formula & symmetry & system & method & remark & result & experiment \\
\hline
cubic Li$_{2}$HgSe & Fm$\bar{3}$m, cubic & - & vdW-DF & - & shear modulus (Hill average) 12.85 GPa; Young's modulus (Hill average) 35.23 GPa; elastic constant C11 104.3 GPa; elastic constant C12 16.13 GPa; elastic constant C44 3.70 GPa; Poisson's ratio (Hill average) 0.371 & - \\
W3Ru & Immm & - & optPBE-vdW & - & formation energy 0.15 eV/atom & - \\
tetragonal MnCu & P4/mmm, tetragonal & - & r2SCAN+rVV10 & - & density of states within about 0.4 eV of the Fermi level 0.408 states/eV per atom; largest spin moment on one atom 3.852 μB & - \\
rhombohedral Ba$_{2}$SrW$_{2}$O$_{9}$ & R$\bar{3}$m, rhombohedral & - & r²SCAN & doubtful: the cell and its end members may not have kept one structure & energy of mixing from Ba3W2O9 and Sr3W2O9 in the R-3m structure -7.540 meV/atom & - \\
Fe3Pt6MnNi2 & C2/m & - & HSE & not the ground state & magnetic moment 1.58 μB/atom & - \\
Zn8SeTe7 & P-42m & - & GGA-PBEsol & - & volume 27.2 Å³/atom & - \\
rock-salt titanium nitride & Fm$\bar{3}$m, cubic & biaxially strained by +1.5% in the (001) plane & r2SCAN+D3(BJ) & - & density of states within about 0.2 eV of the Fermi level 0.412 states/eV per atom; mean Fermi velocity 7.188 10⁵ m/s; Drude plasma energy (mean over directions) 7.779 eV; Drude plasma energy (in the basal plane) 7.706 eV; Drude plasma energy (along c) 7.922 eV; resistivity times mean free path, ρλ (mean over directions) 6.080 10⁻¹⁶ Ω m² & unstrained TiN (Fm-3m): plasma energy 7 eV \\
C54-titanium disilicide & - & -1.2% axial strain in the [001] direction & r²SCAN & - & resistivity at 300 K 10.9 μΩ cm & unstrained TiSi2 (C54, Fddd): resistivity 15 μΩ cm (approximate) \\
monoclinic PdTe$_{5}$ & P2/m, monoclinic & - & GGA-PBEsol & - & volume 27.7 Å³/atom & - \\
rhombohedral GeSnO$_{3}$ & R$\bar{3}$, rhombohedral & - & GGA-PBEsol & - & lowest optical phonon at the zone centre (negative if imaginary) 106.1 cm⁻¹ & - \\
orthorhombic Ir$_{2}$AgZn$_{3}$ & Cmmm, orthorhombic & - & GGA-PBEsol & - & density of states within about 0.2 eV of the Fermi level 0.201 states/eV per atom; shear modulus (Hill average) 72.38 GPa; Young's modulus (Hill average) 192.8 GPa; Poisson's ratio (Hill average) 0.332; longitudinal speed of sound in a polycrystal 4.568 km/s; transverse speed of sound in a polycrystal 2.292 km/s & - \\
triclinic Bi$_{3}$SbGe$_{2}$O$_{10}$ & P1, triclinic & - & GGA-PBEsol & - & bulk modulus 64 GPa & - \\
hexagonal diamond tin & P6$_{3}$/mmc, hexagonal & biaxially strained by -1% in the (0001) plane & HSE & - & volume 34.6 Å³/atom & unstrained Sn (I41/amd): volume 27.05 Å³/atom (diffraction) \\
Mg2Ga & P4/nmm & - & r²SCAN & - & volume 20.6 Å³/atom & Mg2Ga (P-62c): volume 20.15 Å³/atom (diffraction) \\
trigonal YNaSe$_{2}$ & P$\bar{3}$m1, trigonal & - & LDA & - & computed band gap 1.59 eV & - \\
cubic ScPdCdZn & F$\bar{4}$3m, cubic & - & MACE-MPA-0 (machine-learned potential) & - & volume 17.9 Å³/atom & - \\